Calculated properties

GW (G0W0 from LDA) gives ordered Hf₀.₅Zr₀.₅O₂ in #115 ((001) plane strained biaxially by -0.8%) a calculated minimum vertical band gap of 6.196 eV.
AM05 gives Zr3CN2 in C2/m (remark: doubtful: it includes the strain energy of another functional's geometry) an enthalpy of formation of -1.57 eV atom⁻¹.
WC predicts that ordered Ta₀.₂₅Nb₀.₇₅P in #25 has an atomic volume of 15.7 Å³ per atom.
PET-OMAD-S (machine-learned potential) gives CrMoO₆ in #123 (remark: without LO-TO splitting) a highest optical phonon frequency at Γ of 818 cm-1.
In the lab, unstrained SiC (R3m) shows a volume of 10.35 Å³/atom (diffraction). GFN1-xTB (tight binding) predicts that 4H-SiC (uniaxial strain ∥ [0001]: +2%) has an atomic volume of 11.5 Å³ per atom.
In the lab, PbZr0.5Ti0.5O3 (alloy) shows a shear modulus of 30 GPa (ceramic, sample possibly porous). PBEsol predicts that ordered PbZr₀.₅Ti₀.₅O₃ in #160 has a shear modulus (VRH average) of 33.68 GPa, a VRH Young's modulus of 93.20 GPa, a relative energy vs. the Cm polymorph of -0.87 meV atom⁻¹, a Poisson's ratio ν_H in the Hill approximation of 0.384 and a longitudinal wave velocity of the polycrystalline aggregate of 4.690 km s⁻¹.
PBE predicts that SrPbHf2Se6 in Amm2 has a hole effective mass (harmonic mean over directions) of 0.262 m₀.
LDA gives SbIn2As3 in P-6m2 an electronic DOS in a window of about ±0.2 eV centered on the Fermi energy of 0.480 states/eV per atom.